Computed values

Crystal	Symmetry	Case	Method	Remark	Result	measured
MgCd2Se3	P3m1, #156	-	PET-OMAD-S (machine-learned potential)	-	isotropic shear modulus μ (Hill approximation) 13.65 GPa; aggregate Young's modulus Y (VRH) 37.49 GPa; C11 72.07 GPa; C12 40.43 GPa; C13 35.81 GPa; C33 75.20 GPa	-
InTe	Fm-3m, #225	pressure: 6 GPa	WC+SOC	-	average DOS within approximately ±0.2 eV of the Fermi level 0.413 states/eV per atom; average v_F 11.05 10⁵ m/s	-
CsCl-type TiOs	-	-	AM05	-	average DOS within approximately ±0.2 eV of the Fermi level 0.213 states/eV per atom; isotropic shear modulus μ (Hill approximation) 144.2 GPa; aggregate Young's modulus Y (VRH) 368.0 GPa; C11 501.4 GPa; C12 159.3 GPa; C44 128.7 GPa	-
NiSi2	Fm-3m, #225	pressure: 8 GPa	PET-OMAD-S (machine-learned potential)	without LO-TO splitting	highest phonon wavenumber at q = 0 (without LO–TO splitting) 348 cm-1	-
NiCuAl	I4mm	-	MACE-MPA-0 (machine-learned potential)	without LO-TO splitting	highest phonon wavenumber at q = 0 (without LO–TO splitting) 291 cm-1	-
Li2O	Fm-3m, #225	ε_biax = -2% in the (001) plane	PET-OMAD-S (machine-learned potential)	-	atomic volume 7.7 Å³/atom	unstrained Li2O (Fm-3m): volume = 8.26 Å³/atom (diffraction)
PtCuAl4	I422	-	rSCAN	doubtful: it includes the strain energy of another functional's geometry	E_f -0.45 eV atom⁻¹	-
LaYSn6	Fm-3m, #225	-	DFT-PBEsol	-	average DOS within approximately ±0.4 eV of the Fermi level 0.555 states/eV per atom; maximum zone-centre vibrational frequency of the computational cell 158.0 cm-1; mixing enthalpy with respect to Pm-3m LaSn3 and Pm-3m YSn3 4.063 meV per atom	-
HfMoC	P3m1, #156	-	DFT-PBEsol	-	softest optical mode frequency at q = 0 (negative if unstable) 129.3 cm-1; ab-plane electron-phonon resistivity at 300 K 103.0 micro-ohm cm; mean free path l_e of conduction electrons at 300 K 1.742 nm	-
ordered Na0.25Li0.75Cl	Pm-3m, #221	-	DFT-PBEsol	-	isotropic shear modulus μ (Hill approximation) 20.69 GPa; aggregate Young's modulus Y (VRH) 51.19 GPa; maximum zone-centre vibrational frequency of the computational cell 283.7 cm-1; mixing enthalpy with respect to Fm-3m LiCl and Fm-3m NaCl 33.35 meV per atom; VRH Poisson's ratio 0.237; polycrystalline longitudinal sound velocity 5.283 km s⁻¹	-
Ga-I	-	-	DFT-r2SCAN	-	average DOS within approximately ±0.2 eV of the Fermi level 0.154 states/eV per atom; average v_F 8.243 10⁵ m/s; ħω_p (directional average) 5.505 eV; orientationally averaged ρλ figure of merit 20.41 10⁻¹⁶ Ω m²	-
zincblende CdTe	-	pressure: 2 GPa	PBE+D3	-	direction-averaged hole mass m_h (harmonic mean) 0.167 m_e	CdTe (zincblende, F-43m) at ambient pressure: hole mass = 0.66 m_e
RuCoSi2	P4/mmm, #123	-	PET-OMat-S (machine-learned potential)	without LO-TO splitting	highest phonon wavenumber at q = 0 (without LO–TO splitting) 454 cm-1	-
cubic CaF2	-	-	PET-MAD-S 1.6 (machine-learned potential)	-	average lattice thermal conductivity at 300 K 8.788 W m⁻¹ K⁻¹; average lattice thermal conductivity of the isotopically pure crystal at 300 K 8.828 W m⁻¹ K⁻¹	thermal conductivity = 9.71 W/(m K) (fluorite)
YP	Fm-3m, #225	-	DFT-PBEsol	-	room-temperature resistivity 18.7 micro-ohm cm	-
BaAu2	P6/mmm	-	DFT-r2SCAN	-	atomic volume 28.4 Å³/atom	volume = 27.44 Å³/atom (diffraction)
α-Ti	-	-	WC	-	in-plane ρλ product 12.37 10⁻¹⁶ Ω m²; c-axis resistivity scaling figure of merit (ρ_0λ) 9.863 10⁻¹⁶ Ω m²	-
ordered Sc0.5Ga0.5N	R-3m, #166	-	PET-OMat-S (machine-learned potential)	-	atomic volume 10.7 Å³/atom	-
A-type La2O3	-	-	PET-OMAD-S (machine-learned potential)	doubtful: it relaxed to a cell whose proportions differ from the given one's by over 8%; without LO-TO splitting	highest phonon wavenumber at q = 0 (without LO–TO splitting) 355 cm-1	highest zone-centre phonon = 408 cm⁻¹ (single crystal, Raman spectroscopy)
ordered Ge0.25Si0.75	P3m1, #156	-1.5% [0001] uniaxial strain, lateral dimensions fixed	GW (G₀W₀@PBE)	-	calculated direct band gap 1.113 eV	-
D019 Ti3Sn	-	-	SevenNet-0 (machine-learned potential)	-	atomic volume 18.0 Å³/atom	-
Ti2HfC2N	I4mm, #107	at the lattice parameters of Ti2VC2N	PW91	-	average DOS within approximately ±0.2 eV of the Fermi level 0.242 states/eV per atom	-
A15 Mo3Ga	-	-	DFT-r2SCAN	-	average DOS within approximately ±0.2 eV of the Fermi level 0.441 states/eV per atom	-
ordered Cd0.5Zn0.5O	P3m1, #156	-	DFT-HSE06	-	calculated bandgap energy 1.47 eV	-
B6P	R-3m, #166	ε_biax = -1.2% in the (0001) plane	DFT-PBEsol	without LO-TO splitting	highest phonon wavenumber at q = 0 (without LO–TO splitting) 1077 cm-1	-
LaScInN3	I4mm	-	DFT-PBEsol	-	mass per unit volume 6.649 g/cm³; average nearest-neighbor distance 2.208 Å; a-axis lattice constant 3.335 Å; unit cell dimension c 15.30 Å; average of the 6 shortest interatomic distances from the La site 2.490 Å	-
InAl2N3	I-4m2, #119	-	DFT-PBEsol	without LO-TO splitting	highest phonon wavenumber at q = 0 (without LO–TO splitting) 716 cm-1	-
zincblende SnC	-	-	DFT-PBEsol	-	C44 119.0 GPa; VRH Poisson's ratio 0.232; theoretical Vickers hardness (H_v, empirical model) 13.32 GPa; polycrystalline longitudinal sound velocity 6.093 km s⁻¹; transverse sound velocity v_t of the polycrystalline aggregate 3.599 km s⁻¹; Debye temperature (elastic) 471.8 K	-
zinc-blende InP	F-43m	+2% biaxial strain in the (110) plane	DFT-PBEsol	-	B_0 58 GPa	unstrained InP (F-43m): bulk modulus = 72.9 GPa
ordered Ge0.5Si0.5C	R3m, #160	ε_biax = +2.4% in the (0001) plane	GFN1-xTB (tight binding)	-	atomic volume 12.7 Å³/atom	-
zincblende AlAs	F-43m, #216	-	PET-OMat-S+D3(BJ) (machine-learned potential)	-	average lattice thermal conductivity at 300 K 76.17 W m⁻¹ K⁻¹; average lattice thermal conductivity of the isotopically pure crystal at 300 K 76.17 W m⁻¹ K⁻¹	thermal conductivity = 98 W/(m K) (300 K)
AlBP2	R3m, #160	ε_biax = -1% in the (11-20) plane	PBEsol on HSE06 bands with spin–orbit coupling	-	μ_n (300 K, normal to strain plane) 660.7 cm²/(V s)	-